Relaxed structures from a DFT study of F on O's site in ZrSiO4 (I41/amd)

They can include metastable forms and reference structures, such as a clean host or a free molecule. Learned potentials proposed many of the starting structures, and made any amorphous part.

A periodic cell (FO63Si16Zr16, atomic moments summing to 0.8 μB), relaxed in r2SCAN with forces of up to 0.20 eV/Å left:
96
Lattice="6.6226 -6.6226 5.988 6.6226 6.6226 5.988 -6.6226 -6.6226 5.988" pbc="T T T"
O -1.218 -1.652 2.674
O 1.217 -1.652 2.674
Si 0 -1.649 3.749
Zr 3.33 1.659 3.748
O 3.318 -2.876 4.17
O 3.305 -0.435 4.168
O 0 -2.87 4.819
O 0 -0.422 4.811
Zr -0.001 -4.957 5.243
Si 3.308 -1.654 5.24
O -4.567 -4.993 5.684
O -2.105 -4.958 5.666
O 2.104 -4.959 5.665
O 4.566 -4.993 5.683
O 2.092 1.658 5.67
O 4.536 1.654 5.665
O 2.09 -1.655 6.317
O 4.531 -1.655 6.309
Si -3.326 -4.967 6.736
Si 3.325 -4.967 6.735
Zr -0.001 -1.647 6.748
Zr 6.623 -1.636 6.725
Si 3.315 1.656 6.737
Zr 6.623 4.864 6.745
O 6.623 -3.775 7.119
O 0 -6.166 7.152
O 0 -3.732 7.169
O 6.623 0.419 7.166
O 6.622 2.828 7.16
F 6.621 -6.175 7.323
O -3.322 -6.182 7.812
O 3.322 -6.181 7.812
O -3.316 -3.744 7.805
O 3.317 -3.745 7.804
O 3.32 0.436 7.806
O 3.32 2.875 7.809
Zr -3.314 -8.278 8.226
Zr 3.313 -8.278 8.227
Si 0 -4.956 8.232
Zr 3.307 -1.652 8.239
Si 6.623 1.625 8.246
Si 6.623 -4.828 8.309
O -1.222 -8.253 8.652
O 1.221 -8.253 8.651
O 5.407 -1.67 8.654
O 7.838 -1.67 8.654
O -1.218 -1.62 8.68
O 1.217 -1.62 8.679
O -1.217 -4.966 9.304
O 1.218 -4.966 9.303
O 5.393 -4.937 9.312
O 7.852 -4.937 9.312
O 5.405 1.645 9.313
O 7.84 1.646 9.313
Si 0 -8.245 9.714
Zr 3.293 -4.963 9.738
Si 6.622 -1.652 9.731
Zr 3.32 1.653 9.728
Zr 9.926 1.653 9.727
Si 0 -1.62 9.758
O 3.304 -9.498 10.158
O 3.318 -7.057 10.156
O 3.307 -2.872 10.153
O 9.937 -2.873 10.154
O 3.319 -0.435 10.155
O 9.926 -0.435 10.154
O 0 -9.471 10.776
O 0 -7.04 10.796
O 0 -2.879 10.792
O 6.623 -2.88 10.794
O 6.623 -0.43 10.797
O -0.001 -0.419 10.865
Zr 0.001 -11.528 11.121
Si 3.314 -8.277 11.228
Zr 0.001 -4.968 11.222
Si 3.314 -1.653 11.228
Si 9.931 -1.653 11.228
Zr 6.622 -4.964 11.258
O 2.086 -4.968 11.654
O 4.531 -4.964 11.659
O 2.092 -8.278 12.297
O 4.532 -8.277 12.305
O 2.103 -1.655 12.305
O 4.536 -1.653 12.297
O 8.71 -1.653 12.297
O 11.142 -1.654 12.305
Si 3.307 -4.966 12.725
Zr 6.622 -1.642 12.713
O 6.622 -6.174 13.143
O 6.623 -3.736 13.143
O 3.303 -6.187 13.795
O 3.304 -3.748 13.797
Zr 3.316 -8.275 14.226
Si 6.623 -4.955 14.204
O 5.404 -4.956 15.276
O 7.842 -4.956 15.275
